- gamma-CsPbI3 (Pnma): r2SCAN (remark: doubtful: it includes the strain energy of another functional's geometry) enthalpy of formation -1.35 eV atom⁻¹; vs lab value: formation enthalpy = -538.9 kJ/mol (solution calorimetry in DMSO)